krypton (Kr) in P63/mmc, #194 by HSE06+D3 -> theoretical band gap 8.64 eV; vs measured: Kr (solid): band gap 11.6 eV (direct)
TiPt3Al5 in Imm2, #44, ε_[100] = +2%, uniaxial by PET-OMAD-S (machine-learned potential) -> volume 17.4 Å³ per atom
MnFe in R-3m, #166 by DFT-PBEsol -> lattice constant a 2.425 Å, lattice constant c 11.91 Å, density 9.101 g/cm³, mean distance to the nearest neighbour 2.425 Å, shortest distance from Fe to another atom 2.425 Å
ordered Sr0.5Ca0.5AuPb in P-3m1, #164 by DFT-PBEsol -> density of states within about 0.2 eV of the Fermi level 0.295 states/eV per atom
ordered AgBS1.5Se0.5 in P1, #1, P1-type order, 42% pairs of dissimilar atoms by PET-OMat-S+D3(BJ) (machine-learned potential) -> transverse speed of sound in a polycrystal 2.228 km/s, elastic Debye temperature 294.4 K
BeCdSeTe in P3m1, #156 by DFT-PBEsol -> lowest optical phonon at the zone centre (negative if imaginary) 48.31 cm⁻¹
Ni8Cd in I4/mmm, #139 by DFT-PBEsol -> bulk modulus 200 GPa
Ba2IrCuAl4 in Amm2 by DFT-r2SCAN -> volume 23.9 Å³ per atom
SnCd2S2Se in I4mm, #107 by MACE-MPA-0 (machine-learned potential) -> lowest optical phonon at the zone centre (negative if imaginary) 33.99 cm⁻¹
B2 VRu in Pm-3m, #221, ε_[111] = -1.2%, uniaxial by AM05 -> volume 13.0 Å³ per atom; vs measured: unstrained VRu (Pm-3m): volume 13.37 Å³/atom (diffraction)
CaZrWO6 in P312 by DFT-HSE06 -> electron effective mass 2.30 electron masses
Sc7Pd2Te2 in Imm2, #44 by PET-OMat-S (machine-learned potential) -> lowest optical phonon at the zone centre (negative if imaginary) 66.85 cm⁻¹
TiPt2Al in P4/mmm by DFT (LDA) (remark: doubtful: it includes the strain energy of another functional's geometry) -> formation energy -0.96 eV per atom
Cu2CdGeS3Te in Cm, #8 by MACE-MPA-0 (machine-learned potential) -> bulk modulus 55 GPa
KCN5O2 in Cc, #9 by DFT-r2SCAN -> volume 13.8 Å³ per atom
ordered Sn0.1Ge0.1Si0.8 in Imm2, #44 by PBE0 -> theoretical smallest direct gap 1.514 eV
Ac2SeTeBr2 in P-3m1, #164 by TASK -> electron effective mass 0.42 electron masses
Ba2SrHf3O9 in P4/mmm, #123, under 3 GPa pressure by DFT-r2SCAN -> lattice constant a 4.122 Å, lattice constant c 12.37 Å, density 8.236 g/cm³, mean distance to the nearest neighbour 2.224 Å, shortest distance from Hf to its first shell of neighbours 2.027 Å, longest distance from Hf to its first shell of neighbours 2.081 Å
MgHg2Zn3Te6 in Pmm2, #25, under 2 GPa pressure by GW (G0W0@HSE06) -> theoretical band gap 1.81 eV
ZnCu2Al2S6 in P1, #1 by PBEsol+DMFT -> largest lasting moment of a d shell in the paramagnet 0.053 μB, largest instantaneous moment of a d shell 0.502 μB, mass enhancement of the quasiparticles 1.032
Ge4SeTe3 in Pm, -1.6% uniaxial strain along [100] by DFT (LDA) -> volume 24.3 Å³ per atom
Si in C2/m by Tersoff (force field) (remark: without LO-TO splitting) -> highest zone-center phonon 552 cm⁻¹; vs measured: Si (diamond, Fd-3m): highest zone-centre phonon 15.56 THz (Raman spectroscopy)
Hf5ZrZn2O2 in Amm2 by DFT-r2SCAN -> volume 16.3 Å³ per atom
SnSi4CGe4 in I-4m2, #119, +6.75% [110]/[001] shear strain by TM -> density of states within about 0.2 eV of the Fermi level 0.180 states/eV per atom
NaMgBiI6 in P312, #149 by DFT-PBEsol -> lattice constant a 7.545 Å, lattice constant c 7.041 Å, density 4.868 g/cm³, mean distance to the nearest neighbour 2.959 Å
ordered Mg0.5Zn0.5S in P-4m2, #115, (001) plane strained biaxially by -0.75% by vdW-DF3-opt2 (remark: without LO-TO splitting) -> highest zone-center phonon 353 cm⁻¹
RhPdIn2 in Pm-3m by vdW-DF-C09 -> density of states within about 0.4 eV of the Fermi level 0.514 states/eV per atom
monoclinic KO3Cl in P21/m, #11 by DFT-PBEsol -> static dielectric constant 5.1; vs measured: static permittivity 5.1 (295 K, dielectric measurement at 2 MHz)
ordered W0.5Mo0.5S1.5Se0.5, two-dimensional structure, uniaxially strained in-plane by -1%, normal to a shortest lattice vector by Stillinger-Weber (force field) -> lowest optical phonon at the zone centre (negative if imaginary) 130.9 cm⁻¹
Nb3WMo3 in Fmm2, -2.25% uniaxial strain along [010], other dimensions held by DFT-r2SCAN -> mean distance to the nearest neighbour 2.724 Å, shortest distance from Nb to its first shell of neighbours 2.737 Å, longest distance from Nb to its first shell of neighbours 3.287 Å
MgAgZn2S4 in Ama2, #40 by r2SCAN+SOC -> density of states within about 0.4 eV of the Fermi level 0.383 states/eV per atom
LiBa2CuAs2 in P-6m2, #187 by PBEsol0 -> theoretical band gap 1.70 eV